| formula | symmetry | theory | remark | result | measured |
|---|---|---|---|---|---|
| LaPt3Ge | I4mm | r2SCAN | - | imaginary dielectric function ε2 (interband only) at 3 eV 14; imaginary dielectric function ε2 (interband only) at 5 eV 7.3 | - |
| Co4GeN | C2/c, monoclinic | r2SCAN | - | resistivity–mean free path product along the worst axis 38.2 ×10⁻¹⁶ Ω m² | - |
| ordered ZrSb0.25As0.25P0.5 | P-6m2, hexagonal | r2SCAN | - | 11 component of the elastic stiffness tensor in Voigt notation 197 GPa; 12 component of the elastic stiffness tensor in Voigt notation 80.8 GPa; 13 component of the elastic stiffness tensor in Voigt notation 93.4 GPa; 33 component of the elastic stiffness tensor in Voigt notation 224 GPa; 44 component of the elastic stiffness tensor in Voigt notation 117 GPa | - |
| La2AlSn2 | C2/m | r2SCAN | metallic, and in good metals electrons carry most of the heat | bulk/shear modulus ratio 1.82; longitudinal acoustic velocity 3.95 km s⁻¹; speed of sound (transverse waves) 2.22 km s⁻¹; Debye sound velocity vD 2.47 km s⁻¹; θ_Debye 239 K; minimum lattice thermal conductivity κ_min 0.49 W m⁻¹ K⁻¹ | - |
| C14H12BrClOS | P1, triclinic | r2SCAN+rVV10 | - | conduction-band effective mass 13.00 mₑ | - |
| Ta3V2Ga3 | P63/mcm | r2SCAN | - | DOS at EF with SOC 0.46 per eV per atom | - |
| Zr6NiSb2 | P-62m, hexagonal | r2SCAN | - | imaginary dielectric function ε2 (interband only) at 3 eV 13; imaginary dielectric function ε2 (interband only) at 5 eV 9.5 | - |
| UCo2Zn20 | Fd-3m | r2SCAN | - | uranium 6d occupation number per atom 4.6; centre of gravity of the occupied U 6d states with respect to the Fermi energy -2.37 eV; uranium 5f occupation number per atom 2.9; centre of gravity of the occupied U 5f states with respect to the Fermi energy -0.52 eV; cobalt 3d occupation number per atom 8.3; centre of gravity of the occupied Co 3d states with respect to the Fermi energy -1.70 eV | - |
| ordered Mg0.5Zn0.5Cu2Ga | P4/mmm, tetragonal | r2SCAN | - | imaginary dielectric function ε2 (interband only) at 3 eV 16; imaginary dielectric function ε2 (interband only) at 5 eV 5.7 | - |
| Mg2MnWO6 | P21/c, monoclinic | r2SCAN+U | - | electron density-of-states effective mass 2.5 mₑ; conduction-band effective DOS at 300 K 1e+20 per cm³; E(next same-spin CB) − E(lowest CB) 0.00 eV; mh* 5.9 mₑ; valence-band density-of-states effective mass 9.4 mₑ; NV (300 K) 7.2e+20 per cm³ | - |
| Au5In2Sn2 | C2/m | r2SCAN | - | formation energy per atom -0.2 eV per atom | - |
| C7H14Br2O3 | Pmn21 | r2SCAN+rVV10 | - | ΔE(VB1–VB2) 0.00 eV | - |
| Ag2PdCr2S6 | C2/m, monoclinic | r2SCAN + spin-orbit coupling | - | anisotropy constant K 0.055 MJ/m³; magneto-crystalline anisotropy energy E_MCA 0.038 meV per magnetic atom | - |
| CaAgGa3 | I4mm, tetragonal | r2SCAN | - | bulk modulus B 65 GPa | - |
| IrSbSe | P21/c | r2SCAN | - | Vzz(Sb) 40.2 ×10²¹ V/m²; ηQ(Sb) 0.09; modulus of the antimony nuclear quadrupole coupling e²Qq/h 528 MHz; highest NQR transition frequency for Sb 158 MHz; Vzz(Se) -8.29 ×10²¹ V/m²; ηQ(Se) 0.82 | - |
| BaPF | Cmcm | r2SCAN | - | imaginary dielectric function ε2 (interband only) at 3 eV 1.6; imaginary dielectric function ε2 (interband only) at 5 eV 4.6 | - |
| Y2Pt4Al3 | Cmce, orthorhombic | r2SCAN | - | bare plasma frequency ωpl 3.24 eV; vF,rms 3.89 ×10⁵ m/s; ρ0 × λ 19.7 ×10⁻¹⁶ Ω m²; ωp,min 3.08 eV; maximum plasma energy ħω_p 3.43 eV; best-axis ρλ 18.3 ×10⁻¹⁶ Ω m² | - |
| SeS2 | P1, triclinic | r2SCAN+rVV10 | - | energy above the convex hull 45 meV/atom; atomisation energy per atom 2.91 eV per atom; crystal density 2.90 g/cc | - |
| Ni4ZnB | Immm, orthorhombic | r2SCAN | - | nickel 3d occupation number per atom 8.9; centre of gravity of the occupied Ni 3d states with respect to the Fermi energy -1.98 eV; zinc 3d occupation number per atom 10; centre of gravity of the occupied Zn 3d states with respect to the Fermi energy -7.20 eV; boron 2p occupation number per atom 2.8; centre of gravity of the occupied B 2p states with respect to the Fermi energy -5.61 eV | - |
| Ca2Pd6Ge | R-3m, rhombohedral | r2SCAN | - | volume 18 Å^3/atom | - |
| K2Cu2TiS4 | P42/mcm | HSE06 | - | calculated lowest direct bandgap 2.84 eV; calculated Eg (with SOC) 2.62 eV | band gap 2.04 eV (optical absorption) |
| Ti3NiIr2Al3 | P-62m | r2SCAN | - | calculated Eg 0.0 eV | - |
| HfPd2 | Cmcm, orthorhombic | r2SCAN | - | volume-normalized absorption cross section of a small nanosphere in water (400–700 nm) 12 μm²/μm³; volume-normalized absorption cross section of a small nanosphere in water (700–1350 nm) 6.4 μm²/μm³ | - |
| K3Na3MgBr8 | R-3m, rhombohedral | r2SCAN+rVV10 | - | Vzz(K) -1.43 ×10²¹ V/m²; ηQ(K) 0.27; modulus of the potassium nuclear quadrupole coupling e²Qq/h 2.08 MHz; highest NQR transition frequency for K 1.05 MHz; Vzz(Na) 0.28 ×10²¹ V/m²; ηQ(Na) 0.33 | - |